Calculated properties

We ran DFT (PBEsol) on antifluorite Li2Te [Fm-3m] (-4.5% uniaxial strain along [001]) and found that its density is 3.583 g/cm3, its average nearest-neighbor distance ⟨d_NN⟩ is 2.774 angstrom, its shortest Li–neighbor distance in the first coordination shell is 2.774 angstrom, its first-shell Li bond distance (max.) is 2.774 angstrom and its average Poisson strain is 1.228 %. Measurements on unstrained Li2Te (fluorite, Fm-3m) find a density of 3.39 g/cm³ (X-ray).
When La4PO4Cl [C2/m] is calculated with SevenNet-0 (machine-learned potential), the isotropic shear modulus μ (Hill approximation) is 18.69 GPa and the Young's modulus (Voigt–Reuss–Hill average) is 49.74 GPa.
We ran DFT (PBEsol) on hcp Rh [P63/mmc] (+1.6% uniaxial strain along [11-20]) and found that its atomic volume is 13.8 Å³ per atom. Experiment gives unstrained Rh (Fm-3m) a volume of 13.75 Å³/atom (diffraction).
When orthorhombic Al1 B3 P4 [Imm2] is calculated with r2SCAN+D3(BJ), the E_form is 0.16 eV/atom.
We ran DFT (PBEsol) on trigonal Co1 Ge1 Na2 O4 [P-3m1] and found that its N(E) within ~0.2 eV of E_F is 0.387 states/eV per atom.
We ran PBE+D3 on a sheet of TeI (tellurium(I) iodide) and found that its electron effective mass is 0.21 m₀.
When cubic In3 N4 Ti1 [Pm-3m] is calculated with DFT (PBEsol), the N(E) within ~0.2 eV of E_F is 0.392 states/eV per atom.
We ran DFT-LDA on monoclinic Pt1 Te4 V1 [P2/m] (+1.5% (100) biaxial strain) and found that its N(E) within ~0.2 eV of E_F is 0.712 states/eV per atom, its spin polarization P close to the Fermi level is 54.70 % and its maximum site-projected spin moment is 1.642 μB.
We ran DFT (PBEsol) on monoclinic Co1 Ir2 Ru3 [C2/m] (+1% biaxial (100) strain at constant perpendicular cell length) and found that its calculated VBM–CBM gap is 0.00 eV.
We ran PET-OMat-S (machine-learned potential) on tetragonal Fe3 Ti1 [P4/mmm] and found that its frequency of the lowest Γ-point optical mode (negative values denote imaginary frequencies) is 181.6 cm-1.
When theta-aluminum(III) oxide [C2/m] (-2% (001) biaxial strain) is calculated with rigid-ion Morse (force field), the atomic volume is 8.7 Å³ per atom. As measured, unstrained Al2O3 (C2/m) has a volume of 9.37 Å³/atom (diffraction).
When monoclinic Ge1 N4 Si1 Zn2 [P21] (under uniaxial strain of -1% in the [100] direction) is calculated with DFT (PBE), the calculated direct band gap is 2.538 eV.
We ran rev-vdW-DF2 on orthorhombic Cl4 Cr4 O1 Se3 [Pmm2] (keeping the Cr4OS3Cl4 lattice) and found that its magnetic moment per atom is 1.00 μ_B/atom.
We ran RPBE on CdNiPCl [I-4m2] and found that its atomic volume is 20.3 Å³ per atom.
We ran DFT (PBE) on rhombohedral Cd1 O6 Sn2 Zn1 [R3] and found that its isotropic shear modulus μ (Hill approximation) is 37.53 GPa, its Young's modulus (Voigt–Reuss–Hill average) is 102.6 GPa, its C11 is 247.7 GPa, its C12 is 122.8 GPa and its C13 is 74.28 GPa.
We ran PET-MAD-S 1.6 (machine-learned potential) on ilmenite-type sodium metabismuthate (under 6 GPa pressure) and found that its atomic volume is 13.2 Å³ per atom. In the lab, NaBiO3 (R-3) at ambient pressure shows a volume of 14.30 Å³/atom (diffraction).
We ran DFT (r2SCAN) on rhombohedral Bi1 Fe2 O6 Sc1 [R3] (remark: doubtful) and found that its electron effective mass is 7.78 m₀.
We ran rVV10 on alpha-germanium(II) selenide and found that its a-axis length is 11.26 angstrom, its unit-cell parameter b is 3.947 angstrom, its length of lattice vector c is 4.491 angstrom, its density is 5.046 g/cm3, its average nearest-neighbor distance ⟨d_NN⟩ is 2.618 angstrom and its minimum distance from Ge to any other atom is 2.618 angstrom. When GeSe (Pnma) is measured, a = 10.828, b = 3.834, c = 4.382 Å (orthorhombic Pnma, 300 K, Pnma setting, powder XRD, on the paper's own axes) and the density is 5.52 g/cm³ (orthorhombic).
When TiWS3Se [P3m1] is calculated with TPSS, the density of states at the Fermi level is 0.324 states/eV per atom.
When In2AsSb [P3m1] is calculated with SevenNet-0 (machine-learned potential) (remark: without LO-TO splitting), the top zone-centre optical mode is 181 cm-1.
When trigonal S1 Se1 Zr1 [P3m1] is calculated with rSCAN, the calculated VBM–CBM gap is 0.71 eV. Experimentally, S1 Se1 Zr1 (P-3m1) has a band gap of 1.46 eV (single crystal, n-type, approximate).
When tetragonal ordered Ge0.25Si0.75 [P-4m2] is calculated with PET-MAD-S 1.6 (machine-learned potential), the C44 is 64.77 GPa, the VRH Poisson's ratio is 0.240, the empirically estimated Vickers hardness is 7.892 GPa, the isotropic aggregate V_P is 6.976 km/s, the isotropic aggregate V_S is 4.081 km/s and the Debye temperature from elastic wave velocities is 490.2 K.
When monoclinic ordered Cd0.25Zn0.75O [Cm] (+2.25% (001) biaxial strain) is calculated with DFT-LDA, the calculated direct band gap is 0.178 eV. Experimentally, Cd0.25Zn0.75O (alloy, P63mc) has a band gap of 2.46 eV (film, near-band-edge luminescence).
We ran SevenNet-0 (machine-learned potential) on orthorhombic Al1 In2 N3 [Cmc21] (+3% (001) biaxial strain) and found that its atomic volume is 14.6 Å³ per atom.